{"formula": "Zr2FeBiTe2", "sg": "P-4m2, No. 115", "case": "-1.5% (001) biaxial strain", "xc": "DFT-PBEsol", "magnetic moment per atom [μB per atom]": 0.34}
{"formula": "FeNiGe2O6", "sg": "C2/c, No. 15", "xc": "PBE+U", "magnetic moment per atom [μB per atom]": 0.20}
{"formula": "VNbO4", "sg": "Cmmm, No. 65", "case": "-2.4% [100] uniaxial strain", "xc": "DFT-PBEsol", "magnetic moment per atom [μB per atom]": 0.31}
{"formula": "MnFe2Pt", "sg": "Pmm2", "case": "+3% uniaxial strain along [010], other dimensions held", "xc": "DFT-PBE", "magnetic moment per atom [μB per atom]": 2.36}
{"formula": "LuEu4Mo2B7", "sg": "Cmmm, No. 65", "xc": "PBE+U", "magnetic moment per atom [μB per atom]": 2.02}
{"formula": "NiCu2Ru", "sg": "P4/mmm, No. 123", "xc": "DFT-PBEsol", "magnetic moment per atom [μB per atom]": 0.41}
{"formula": "Cr5Te8", "sg": "P-3m1, No. 164", "case": "-1% (0001) biaxial strain", "experiment": "unstrained CrTe1.6 (alloy, C2/m): saturation moment per atom = 0.9231 μB (saturation magnetization)", "xc": "DFT-PBE", "magnetic moment per atom [μB per atom]": 1.10}
{"formula": "Co3InN", "sg": "Pm-3m", "case": "on the lattice of Co3CdN", "xc": "WC", "magnetic moment per atom [μB per atom]": 0.52}
{"formula": "Mn2Pd3Ag3", "sg": "I4mm, No. 107", "case": "-1.5% [001] uniaxial strain", "xc": "DFT-PBE", "magnetic moment per atom [μB per atom]": 1.10}
{"formula": "TiTa3Co8", "sg": "P-4m2, No. 115", "xc": "DFT-PBE", "magnetic moment per atom [μB per atom]": 0.20}
{"formula": "WFe", "sg": "Cmmm, No. 65", "case": "under uniaxial strain of +2% in the [001] direction, other dimensions fixed", "xc": "DFT-PBEsol", "magnetic moment per atom [μB per atom]": 0.00}
{"formula": "TmAu2In", "sg": "Fm-3m, No. 225", "case": "constrained to the TmCu2In lattice", "xc": "PBE+U", "magnetic moment per atom [μB per atom]": 0.26}
{"formula": "MnP-type FeP", "sg": "Pnma, No. 62", "xc": "DFT-r2SCAN", "magnetic moment per atom [μB per atom]": 0.00}
{"formula": "MnFeGa4O8", "sg": "F-43m, No. 216", "case": "-3.6% [110] uniaxial strain", "xc": "DFT-PBEsol", "remark": "not the ground state", "magnetic moment per atom [μB per atom]": 0.65}
{"formula": "Ba2VPtO6", "sg": "Fm-3m, No. 225", "xc": "DFT-r2SCAN", "magnetic moment per atom [μB per atom]": 0.08}
{"formula": "Zr2V3N5", "sg": "R-3m, No. 166", "case": "-0.75% [0001] uniaxial strain", "xc": "DFT-PBE", "magnetic moment per atom [μB per atom]": 0.01}
{"formula": "MnS2", "sg": "Pa-3, No. 205", "case": "ferromagnetic configuration", "xc": "DFT-PBEsol", "magnetic moment per atom [μB per atom]": 0.33}
{"formula": "Fe5Co4Pt", "sg": "P4/mmm, No. 123", "xc": "DFT-PBEsol", "magnetic moment per atom [μB per atom]": 2.09}
{"formula": "RbCuMnN2", "sg": "P-4m2, No. 115", "xc": "SCAN", "magnetic moment per atom [μB per atom]": 0.60}
{"formula": "Cr4MnIn", "sg": "P63mc, No. 186", "xc": "DFT-PBE", "magnetic moment per atom [μB per atom]": 0.23}
{"formula": "IrMoO4", "sg": "Cmmm, No. 65", "xc": "r2SCAN+rVV10", "remark": "not the ground state", "magnetic moment per atom [μB per atom]": 0.18}
{"formula": "Fe2CuAl", "sg": "Pmmm, No. 47", "experiment": "Fe2CuAl (F-43m): saturation moment per atom = 0.825 μB (polycrystal, 5 K, SQUID magnetometry at 5 T)", "xc": "DFT-PBE", "magnetic moment per atom [μB per atom]": 1.08}
{"formula": "Ta4Mo2RuCo", "sg": "R-3m, No. 166", "case": "-1% (0001) biaxial strain", "xc": "DFT-PBEsol", "magnetic moment per atom [μB per atom]": 0.14}
{"formula": "TiNb2MoCo8", "sg": "P-4m2, No. 115", "case": "+1% (100) biaxial strain", "xc": "DFT-PBE", "magnetic moment per atom [μB per atom]": 0.37}